Simulation summary

| Compound | Symmetry | System | Functional | Remark | Result | lab value |
|---|---|---|---|---|---|---|
| bismuth selenide (Bi2Se3) | P21/m, no. 11 | - | PET-OMAD-S (machine-learned potential) | - | average κL at 300 K 1.577 W m-1 K-1; average lattice thermal conductivity of the isotopically pure crystal at 300 K 1.582 W m-1 K-1 | Bi2Se3 (R-3m): thermal conductivity 2.4 W/(m K) (298 K) |
| β-Si3N4 | - | - | r2SCAN+SOC | - | mean atomic volume 10.4 Å^3/atom | volume 10.39 Å³/atom (150 K, diffraction) |
| lanthanum nickel aluminum germanide (LaNiAl4Ge2) | R-3m, no. 166 | -2% (0001) biaxial strain | DFT-HSE06 | - | density of states within about 0.2 eV of the Fermi energy 0.169 states/eV per atom; strain energy 10.53 meV atom⁻¹; average in-plane stress (tensile positive) -4.426 GPa | - |
| MgYFe4 | F-43m | - | DFT-HSE06 | - | mean atomic volume 16.8 Å^3/atom | - |
| Rb2Li2ThO4 | C2/m | +0.75% biaxial strain in the (010) plane | DFT-PBEsol | - | lowest zone-centre optic mode frequency (negative when imaginary) 39.58 cm⁻¹; mean high-frequency relative permittivity 3.467; orientationally averaged refractive index in the long-wavelength limit 1.862 | - |
| Ti-Ni-Ag compound Ti2NiAg | P4/mmm, no. 123 | - | rSCAN | - | formation energy per atom -0.10 eV atom⁻¹ | - |
| RbKNaRhH6 | P3m1 | - | DFT-r2SCAN | - | effective mass of electrons 0.86 mₑ | - |
| Nb-Ni compound Nb5Ni | Cmmm, no. 65 | -1% (001) biaxial strain | DFT-r2SCAN | - | longest Ni–X distance (X = first-shell neighbor) 3.338 angstrom; strain along the (001) plane normal 1.040 % | - |
| Mg3BeP2N6 | P1, no. 1 | - | DFT (LDA) | - | formation energy per atom -1.22 eV atom⁻¹ | - |
| Cs2BaSrAsSb | Pmm2, no. 25 | - | PBEsol0 | doubtful: it includes the strain energy of another functional's geometry | E_mix (ref. Cs2Sr2AsSb and Cs2Ba2AsSb, both P4mm) 9.009 meV atom⁻¹ | - |
| Rb3La3S3Te2Se | Cm | on the lattice of K3La3S3Te2Se | DFT-r2SCAN | without LO-TO splitting | highest phonon wavenumber at q = 0 (without LO–TO splitting) 224 cm⁻¹ | - |
| gallium aluminum phosphide (Ga2AlP3) | I-4m2, no. 119 | at a pressure of 3 GPa | DFT-PBEsol | - | lowest zone-centre optic mode frequency (negative when imaginary) 90.57 cm⁻¹; average κL at 300 K 48.38 W m-1 K-1; lattice thermal conductivity κ⊥ (normal to c) at 300 K 51.57 W m-1 K-1; average lattice thermal conductivity of the isotopically pure crystal at 300 K 49.66 W m-1 K-1 | - |
| L12 AuNi3 | - | - | MS-PBEl | - | net magnetization 0.52 Bohr magnetons per atom | Ni0.75Au0.25 (alloy, Fm-3m): saturation moment per atom 0.32 μB (quenched solid solution, from saturation magnetisation extrapolated to 0 K) |
| Ba-Mn-Sn compound BaMn2Sn2 | I4/mmm, no. 139 | [100], [001] shear strain component = +2.25% | DFT-r2SCAN | - | net magnetization 0.00 Bohr magnetons per atom | - |
| NiTeSe | Pmn21, no. 31 | - | MACE-MPA-0 (machine-learned potential) | - | formation energy per atom -0.24 eV atom⁻¹ | - |
| B19 MoRh | Pmma | +2.4% uniaxial strain along [010] | WC | doubtful | strain energy 11.87 meV atom⁻¹ | - |
| AlB2P2As | Imm2 | -0.5% biaxial strain in the (100) plane | DFT-PBEsol | - | lowest zone-centre optic mode frequency (negative when imaginary) 97.76 cm⁻¹; average κL at 300 K 67.02 W m-1 K-1; average lattice thermal conductivity of the isotopically pure crystal at 300 K 68.28 W m-1 K-1 | - |
| β-MoSi2 | P6222, no. 180 | -2.4% (10-10) biaxial strain | DFT-PBEsol | - | mean atomic volume 12.8 Å^3/atom | unstrained MoSi2 (I4/mmm): volume 13.42 Å³/atom (diffraction) |
| La-Ti-Ga compound LaTi2Ga2 | I4/mmm, no. 139 | with the lattice vectors of LaSc2Ga2 | DFT-PBEsol | - | lowest zone-centre optic mode frequency (negative when imaginary) 96.55 cm⁻¹ | - |
| indium tin phosphide (InSnP) | F-43m, no. 216 | - | PBEsol+D3(BJ) | - | mean atomic volume 25.5 Å^3/atom | - |
| cesium zinc arsenide (CsZnAs) | P63/mmc, no. 194 | - | mBEEF | - | effective mass of electrons 0.06 mₑ | - |
| La2AsTe | R3m, no. 160 | - | DFT-HSE06 | - | theoretical band gap 0.00 eV | - |
| Hf-Ta-Au compound Hf2TaAu | P4/mmm, no. 123 | - | DFT-PBEsol | - | ab-plane ρ × λ 7.559 10⁻¹⁶ Ω m²; bulk resistivity × MFP, c direction 10.92 10⁻¹⁶ Ω m² | - |
| La-Fe-Al compound LaFe2Al | R-3m, no. 166 | - | DFT-PBEsol | - | density of states within about 0.2 eV of the Fermi energy 0.858 states/eV per atom; mean Fermi velocity ⟨vF⟩ 2.607 10⁵ m/s; spin polarization around the Fermi energy -35.88 %; G_Hill 36.84 GPa; VRH Young's modulus 97.04 GPa; elastic stiffness coefficient c11 178.8 GPa | - |
| BaBiSe3 | Imma | - | DFT-PBEsol | - | mean atomic volume 30.9 Å^3/atom | BaBiSe3 (P212121): volume 30.14 Å³/atom (diffraction) |
| Ba2SrCa7Zn2 | I4mm | on the lattice of Ba2SrCa7Mg2 | DFT-HSE06 | - | theoretical band gap 0.00 eV | - |
| rubidium sodium bromide (RbNaBr2) | R-3m, no. 166 | - | r2SCAN+SOC | - | directional harmonic mean hole mass ⟨1/mh*⟩⁻¹ 1.264 mₑ | - |
| Ga5P3As2 | Cm, no. 8 | at a pressure of 1 GPa | DFT-PBEsol | doubtful | total (electronic + ionic) dielectric constant 13.5 | - |
| Cd2SeTe | Pmm2, no. 25 | - | DFT-HSE06 | - | theoretical band gap 1.34 eV | - |
| rutile SnO2 | P42/mnm, no. 136 | - | PET-OMat-S (machine-learned potential) | - | average κL at 300 K 33.67 W m-1 K-1; lattice thermal conductivity κ⊥ (normal to c) at 300 K 27.78 W m-1 K-1; lattice thermal conductivity parallel to c (300 K) 45.45 W m-1 K-1; average lattice thermal conductivity of the isotopically pure crystal at 300 K 35.41 W m-1 K-1 | thermal conductivity 0.295 W/(cm K) (ceramic, 314.6 K, 98 wt% SnO2, bulk density 6.62 g/cm3), thermal conductivity 55 W/(m K) (rutile, in the basal plane), thermal conductivity 98 W/(m K) (along c, 300 K) |
| yttrium scandium aluminum nitride (YScAl2N4) | C2/m, no. 12 | - | RS-DDH | - | theoretical smallest direct gap 2.686 eV | - |
| strontium cadmium silicide (SrCdSi) | P63/mmc, no. 194 | - | PET-MAD-S 1.6 (machine-learned potential) | - | elastic stiffness coefficient c44 33.28 GPa; Poisson's ratio (Voigt–Reuss–Hill average) 0.195; longitudinal sound velocity vl (polycrystalline) 4.551 km s⁻¹; transverse sound velocity vt of the polycrystalline aggregate 2.801 km s⁻¹; elastic-constant Debye temperature TD 308.8 K | - |